Simulation summary

When sodium hexafluoroiridate(IV) [P-31m] (+1% biaxial strain in the (0001) plane, other dimensions held) is calculated with HSE06 hybrid DFT, the net magnetization is 0.11 μ_B/atom.

When U2PN2 [I4/mmm] is calculated with BEEF-vdW, the net magnetization is 0.60 μ_B/atom.

When Mg3Pd4Al [I4/mmm] is calculated with HSE06 hybrid DFT, the formation enthalpy is -0.92 eV atom⁻¹.

When ScAuIn5 [P4/mmm] is calculated with PET-OMAD-S (machine-learned potential), the VRH shear modulus G is 12.30 GPa, the modulus of elasticity (Hill average) is 34.72 GPa, the elastic constant C11 is 84.27 GPa, the elastic constant C12 is 48.91 GPa, the elastic constant C13 is 60.10 GPa and the elastic constant C33 is 83.20 GPa.

When Pt3Mn4 [R3] (at 15 GPa) is calculated with HSE12s (remark: not the ground state; doubtful), the average volume per atom is 14.8 Å³ per atom.

We ran HSE06 hybrid DFT on Hf2ZrSiC4 [P3m1] (P3m1 order with 10% unlike pairs) and found that its average volume per atom is 14.6 Å³ per atom.

When Sc3CoPb3Ge2 [P-62m] is calculated with DFT (PBEsol), the net magnetization is 0.05 μ_B/atom.

We ran TPSSh on hexachlorobenzene [P21/c] and found that its calculated energy gap is 4.17 eV.

We ran PET-OMAD-S (machine-learned potential) on Ba3Mg2Cu2As4 [P-3m1] (+2% uniaxial strain along [11-20]) and found that its E(ε) − E(0) is 2.498 meV/atom and its uniaxial stress (tension positive) is 1.581 GPa.

We ran DFT (PBEsol) on MoIrRu3Ni3 [P-4m2] (remark: doubtful) and found that its electronic DOS in a window of about ±0.2 eV centered on the Fermi energy is 1.164 states/eV per atom.

When RuAu4Cu3 [Pmmm] is calculated with r2SCAN meta-GGA, the formation enthalpy is 0.12 eV atom⁻¹.

When β-cesium tin bromide (-1.5% biaxial strain in the (001) plane) is calculated with DFT (PBEsol), the E(ε) − E(0) is 2.137 meV/atom and the average in-plane normal stress (+ tensile, − compressive) is -0.587 GPa.

We ran DFT (PBEsol) on Cu2HfSSe2 [C2/m] (-1.2% uniaxial strain along [010]) and found that its average volume per atom is 19.4 Å³ per atom.

We ran HSE06 hybrid DFT on MgCd7SeTe7 [Pmm2] and found that its density is 5.402 g/cm^3, its mean nearest-neighbour (NN) spacing is 2.790 Å, its a-axis lattice constant is 4.596 Å, its b lattice parameter is 9.199 Å, its cell length c is 12.97 Å and its mean bond length between the Mg site and its 4 nearest neighbours is 2.735 Å.

We ran DFT (PBEsol) on hexagonal yttrium oxide [P-3m1] and found that its bulk elastic modulus is 151 GPa. When Y2O3 (Ia-3) is measured, the bulk modulus is 146 GPa (powder, equation of state).

When Mo4AlGeC2 [P-6m2] is calculated with r2SCAN+rVV10, the average volume per atom is 13.2 Å³ per atom.

When WPd2Se6 [C2/m] is calculated with HSE06 hybrid DFT (remark: doubtful: it includes the strain energy of another functional's geometry), the formation enthalpy is -0.21 eV atom⁻¹.

We ran MACE-MPA-0 (machine-learned potential) on hcp scandium [P63/mmc] and found that its VRH shear modulus G is 28.41 GPa, its modulus of elasticity (Hill average) is 68.72 GPa, its νH is 0.210, its longitudinal wave speed cL in a polycrystal is 5.019 km s⁻¹, its S-wave velocity of the polycrystalline material is 3.042 km s⁻¹ and its elastic Debye temperature θD is 345.5 K. In experiments on Sc (P63/mmc), the shear modulus is 28.8 GPa (hcp, polycrystal), the Young's modulus is 75.2 GPa (298 K), the Poisson's ratio is 0.279 (α), the longitudinal speed of sound is 5.57 km/s (polycrystal, transducer transit time), the transverse speed of sound is 3.07 km/s and the Debye temperature is 360 K (hcp).

When Co3Ni3Ge2Si4 [Pm] is calculated with BEEF-vdW, the electronic DOS in a window of about ±0.4 eV centered on the Fermi energy is 0.525 states/eV per atom.

When CoPt3Al12 [P4/mmm] (-1.5% biaxial strain in the (001) plane) is calculated with HSE06 hybrid DFT, the calculated energy gap is 0.00 eV.

When Mg2ZnO3 [I4/mmm] (+0.5% biaxial strain in the (100) plane) is calculated with rigid-ion Morse (force field), the average volume per atom is 9.4 Å³ per atom.

We ran DFT (PBEsol) on NbMoN2 [P-3m1] and found that its formation enthalpy is -0.93 eV atom⁻¹.

When Zr5MoCu2 [I4/mmm] is calculated with r2SCAN meta-GGA, the average volume per atom is 18.9 Å³ per atom.

When CdSiF6 [R-3] is calculated with WC (remark: doubtful), the hole effective mass mh* harmonically averaged over directions is 2.598 m0.